Calculated properties

* anatase-type zirconia: HSE06 hybrid DFT computed direct band gap 5.794 eV [experimental value: ZrO2 (monoclinic, P21/c): smallest direct gap = 5.3 eV (electron energy loss spectroscopy)]
* Nb₃SnPb₂O₉ (P3̄m1), -1.6% biaxial strain parallel to (0001): GGA-PBEsol V/N 13 A^3/atom
* MgCd₂SeTe₂ (P3m1), +1% biaxial strain parallel to (0001): SevenNet-l3i5+D3(BJ) (machine-learned potential) V/N 32 A^3/atom
* SnPbO₂Se (I4mm): PBE+D3(BJ) enthalpy of formation -0.9 eV per atom
* ZnCdSeTe (P3m1): GGA-PBE (remark: without LO-TO splitting) top zone-centre optical mode 194 cm⁻¹
* titanium (Fm3̄m): r2SCAN meta-GGA DOS within ~0.2 eV of EF 1.572 states/eV per atom, mean carrier speed at the Fermi energy 3.453 10⁵ m/s, isotropic shear modulus μ (Hill approximation) 39.80 GPa, VRH Young's modulus 106.8 GPa, C11 136.0 GPa, C12 99.92 GPa [experimental value: Ti (hcp, P63/mmc): Young's modulus = 106 GPa; Ti (phase not stated): shear modulus = 44 GPa (298 K, from measured Young's modulus and Poisson's ratio, impulse excitation)]
* Ni₂Rh₃La₂B₄ (Fmmm): GGA-PBE magnetic moment per atom 0.0 Bohr magnetons per atom
* SmNaS₂ (R3̄m): r2SCAN meta-GGA magnetic moment per atom 1.2 Bohr magnetons per atom
* tin nitride (I4̄3d): r2SCAN meta-GGA electron effective mass 0.10 m₀
* Zn₇CdS₈ (P3m1), under +1.8% shear between [0001] and [11̄00]: GGA-PBEsol computed direct band gap 1.418 eV
* HfTi₂CN₂ (Immm), -1.6% biaxial strain parallel to (100): PET-OMat-S (machine-learned potential) E_strain 8.821 meV per atom, avg. in-plane stress (+ = tension) -8.475 GPa
* GaIn₃Se₃S (P3m1), +1% biaxial strain parallel to (0001): PBE+D3(BJ) (remark: doubtful: the gap is so narrow that the bands may be inverted) harmonic average of the effective mass of holes over crystal directions 0.093 m₀